* BiSb7O12 in P1, #1: DD-RSH-CAM calculated band-gap energy 3.49 eV
* C54 RuAl2, +3.6% strain applied along the [010] axis: TASK calculated band-gap energy 0.27 eV; vs observed: unstrained RuAl2 (Fddd): band gap 0.3 eV (polycrystal, 95% dense, Arrhenius fit of resistivity above 500 K)
* La2PbI2 in R-3m, #166, -0.5% isotropic strain within the (001) plane: HSE06+D3 calculated band-gap energy 0.60 eV
* C18H8S4 in P21/c, #14: rVV10 calculated band-gap energy 1.71 eV
* Ta7Mo in I4/mmm, #139, +1% isotropic strain within the (001) plane: DFT (r2SCAN) calculated band-gap energy 0.00 eV
* LaAlS3 in R-3c, #167, under uniaxial strain of +3% in the [1-100] direction, other dimensions fixed: DFT (r2SCAN) calculated band-gap energy 1.73 eV
* Mn2CrGeS6 in R3, #146: GAM calculated band-gap energy 0.00 eV
* C8H6N2O2S4 in P-1, #2: r²SCANh calculated band-gap energy 1.90 eV
* CaAs2O4 in I4/mmm: SCAN calculated band-gap energy 1.40 eV
* Ga2InPAs2 in P3m1, #156, -1.5% isotropic strain within the (0001) plane: DFT (PBEsol) (remark: doubtful: the gap is so narrow that the bands may be crossed or inverted) calculated band-gap energy 0.12 eV
* Fe5Si2Ge in I4/mmm, #139: DFT (PBEsol) calculated band-gap energy 0.00 eV
* LuNi5 in P6/mmm, #191, under uniaxial strain of +3% in the [0001] direction, other dimensions fixed: hybrid DFT (HSE06) calculated band-gap energy 0.00 eV
* Cs2Sn2STe2 in C2/m, #12: AK13 calculated band-gap energy 1.10 eV
* YNi2Zn in Pmma, +2.4% shear strain between [100] and [001]: DFT (LDA) calculated band-gap energy 0.00 eV
* molybdenum hexafluoride in P-31m, #162, at a pressure of 0.5 GPa: vdW-DF2 calculated band-gap energy 3.65 eV
* K2ZrCu2S4 in C2/m: DFT (r2SCAN) (remark: doubtful: the gap is so narrow that the bands may be crossed or inverted) calculated band-gap energy 0.13 eV